compound & space group & system & functional & remark & volume [Å³/atom] & experiment \\
\hline
K4STe & R-3m & - & PET-OMat-S (machine-learned potential) & - & 40 & - \\
Al$_{6}$ZrSc$_{2}$ & P6/mmm, hexagonal & - & PET-OMat-S (machine-learned potential) & - & 18 & - \\
CoB$_{2}$O$_{4}$ & C2/c, monoclinic & - & HSE06 & not the ground state & 8 & - \\
F & I4/m, tetragonal & - & rVV10 & - & 15 & - \\
Ti2VCN2 & Imm2 & - & PET-OMAD-S (machine-learned potential) & - & 9 & - \\
BeHgMgS$_{3}$ & Imm2, orthorhombic & -4.5% (001) biaxial strain & PET-OMAD-S (machine-learned potential) & - & 19 & - \\
Sn$_{2}$AuNi$_{2}$ & P3m1, trigonal & pressurized to 3 GPa & HSE06 & - & 16 & - \\
SnMgO$_{3}$ & P2$_{1}$/m, monoclinic & - & rigid-ion Morse (force field) & - & 13 & - \\
ScPO$_{4}$ & P2/c, monoclinic & - & PBEsol & - & 9 & ScPO4 (I41/amd): volume 10.43 Å³/atom (diffraction) \\
In$_{3}$AlAs$_{3}$Bi & R3m, rhombohedral & - & PBEsol & - & 29 & - \\
NiCuLa$_{3}$ & Cmcm, orthorhombic & - & MACE-MPA-0 (machine-learned potential) & - & 26 & - \\
Ag$_{3}$YP & P4mm, tetragonal & - & PBEsol & - & 19 & - \\
Al$_{6}$InP$_{6}$As & R3m, rhombohedral & - & LDA & - & 21 & - \\
ZnGaNO & Pca21 & - & r2SCAN & - & 12 & - \\
ZnTi$_{2}$Sb$_{3}$ & P$\bar{4}$m2, tetragonal & - & OFR2 & - & 20 & - \\
AuI & C2/m, monoclinic & - & PBEsol+D3(BJ)-ATM & - & 32 & AuI (P42/ncm): volume 32.48 Å³/atom (diffraction) \\
ordered In$_{0.75}$Al$_{0.25}$As & P3m1, trigonal & +0.75% (0001) biaxial strain & PBEsol & - & 27 & - \\
RbCsTe & P4/nmm, tetragonal & - & PET-OMAD-S (machine-learned potential) & - & 53 & - \\
AgBiSF2 & Cmcm & - & PET-OMAD-S (machine-learned potential) & - & 19 & - \\
zinc-blende AlP & F$\bar{4}$3m, cubic & +3% (111) biaxial strain & WC & - & 22 & - \\
LaKS$_{2}$ & R$\bar{3}$m, rhombohedral & uniaxial strain ε = -3% along [1$\bar{1}$00] & r2SCAN & - & 29 & unstrained LaKS2 (R-3m): volume 28.79 Å³/atom (300 K, diffraction) \\
TaHf$_{3}$O & Pm$\bar{3}$m, cubic & uniaxial strain ε = +1.5% along [110] & PBEsol & - & 17 & - \\
ThCr2Si2-type LaCo2P2 & I4/mmm & - & MACE-MPA-0 (machine-learned potential) & - & 16 & - \\
Na$_{3}$IF$_{2}$ & P$\bar{3}$m1, trigonal & - & r2SCAN+rVV10 & - & 18 & - \\
Al$_{2}$Sc & P6$_{3}$/mmc, hexagonal & - & PBEsol & - & 18 & - \\
alpha-CF$_{4}$ & C2/c, monoclinic & - & LDA & doubtful: the pseudopotential, basis or grid may have caused an error & 11 & volume 13.28 Å³/atom (diffraction) \\
YCaSbS & R3m, rhombohedral & - & PET-OMAD-S (machine-learned potential) & - & 26 & - \\
MgCN2 & I-42d & - & PET-OMat-S (machine-learned potential) & - & 14 & - \\
TiB & I4$_{1}$/amd, tetragonal & - & r2SCAN & - & 11 & TiB (Pnma): volume 10.67 Å³/atom (diffraction) \\
TaZrScO$_{6}$ & P4$_{2}$nm, tetragonal & +1.2% (001) biaxial strain & r2SCAN & - & 12 & - \\
Ca$_{4}$SiGeO$_{8}$ & F222, orthorhombic & - & r2SCAN & - & 14 & - \\
TaZr$_{2}$SiC$_{4}$ & P3m1, trigonal & +1.5% (11$\bar{2}$0) biaxial strain & HSE06 & - & 14 & - \\